## B2NAs in Pm, +4.5% shear strain between [001] and [010]
r2SCAN+D4 results
density of states within about 0.4 eV of the Fermi level: 0.110 states/eV per atom

## AgW<sub>3</sub> in P2/m
EAM (force field) results
remark: without LO-TO splitting
highest zone-center phonon frequency: 220 cm-1

## platinum diselenide, nanosheet, +0.5% in-plane uniaxial strain perpendicular to the shortest lattice vector
LDA (VWN) results
remark: doubtful
mean electron effective mass: 0.28 m_e

## AlCoRuSn in P4mm, (001) biaxial strain, ε = +2%
CHGNet 0.3.0 (machine-learned potential) results
volume: 14.6 Å³/atom

## IPW, nanosheet, biaxial in-plane strain ε = -1.5%
GGA-PBE results
remark: doubtful
density of states within about 0.2 eV of the Fermi level: 0.593 states/eV per atom

## N<sub>2</sub>NbTi in P4/mmm, (100) biaxial strain, ε = +1%
rev-vdW-DF2 results
volume: 10.4 Å³/atom

## AlBMo MAB phase, at a pressure of 5 GPa
SCAN results
density of states within about 0.2 eV of the Fermi level: 0.208 states/eV per atom

## ordered PbS<sub>0.5</sub>Se<sub>0.5</sub> in P-1, ordered, space group C2/m
PET-OMat-S (machine-learned potential) results
volume: 28.5 Å³/atom

## tungsten telluride, nanosheet, uniaxially strained by +1.5% along a shortest lattice vector
WC results
hole mass (harmonic mean over directions): 0.412 m_e

## Cs2FeCdSi6N6 in Fm-3m
GGA-PBE results
mean electron effective mass: 0.82 m_e

## ScGa2BP4 in Pm
GGA-PBE results
shortest distance from P to its first shell of neighbours: 2.001 Å
longest distance from P to its first shell of neighbours: 2.534 Å

## Ba<sub>2</sub>O<sub>6</sub>SnZr in Fm-3m
SevenNet-l3i5 (machine-learned potential) results
remark: without LO-TO splitting
highest zone-center phonon frequency: 759 cm-1

## MnNbP<sub>2</sub> in P-3m1
PET-OMat-S (machine-learned potential) results
bulk modulus: 139 GPa

## Ge<sub>3</sub>LiSr<sub>2</sub> in Pnnm
GGA-PBEsol results
volume: 24.6 Å³/atom

## tellurium in C2/m, at a pressure of 4 GPa
WC results
density of states within about 0.4 eV of the Fermi level: 0.528 states/eV per atom

## FeNi<sub>2</sub> in I4/mmm, in the PtNi<sub>2</sub> lattice
GGA-PBEsol results
net magnetic moment: 1.33 μB/atom
experiment: unstrained FeNi2 (alloy, Fm-3m): saturation moment per atom = 1.444 μB (2 K, SQUID)

## GeO<sub>6</sub>Si<sub>2</sub> in C222, in the SnSi<sub>2</sub>O<sub>6</sub> lattice
PBE0 results
calculated band gap: 6.39 eV

## HfO2, sheet
GGA-PBE results
mean distance to the nearest neighbour: 2.115 Å
height between the outermost atoms: 1.944 Å
lattice constant a: 3.254 Å
mean distance from the O site to its 3 nearest neighbours: 2.115 Å

## O<sub>2</sub>PbSn in R3m, (0001) biaxial strain, ε = -1.5%
GGA-PBE results
energy relative to the unstrained cell: 2.817 meV/atom
mean in-plane stress, positive in tension: -1.562 GPa

## InN<sub>4</sub>Sc<sub>2</sub>Y in I4/mmm
SevenNet-l3i5 (machine-learned potential) results
remark: without LO-TO splitting
highest zone-center phonon frequency: 538 cm-1

## BCoFe in Ima2, +3% biaxial strain in (001), no Poisson relaxation
GGA-PBEsol results
density of states within about 0.2 eV of the Fermi level: 0.712 states/eV per atom
spin polarisation near the Fermi level: -24.82 %
largest spin moment on one atom: 2.095 μB
energy relative to the unstrained cell: 27.71 meV/atom
mean in-plane stress, positive in tension: 16.30 GPa

## TiSeTe, sheet, +2% uniaxial strain along a shortest lattice vector
GGA-PBE results
density of states within about 0.2 eV of the Fermi level: 0.406 states/eV per atom
energy relative to the unstrained cell: 1.917 meV/atom
uniaxial stress, positive in tension: 0.921 N/m

## AuCd in P6<sub>3</sub>/mmc
PBE+D3(BJ) results
volume: 22.0 Å³/atom
experiment: AuCd (Pm-3m): volume = 18.30 Å³/atom (diffraction)

## BiCaFMg in P4/nmm
r²SCAN results
hole mass (harmonic mean over directions): 0.384 m_e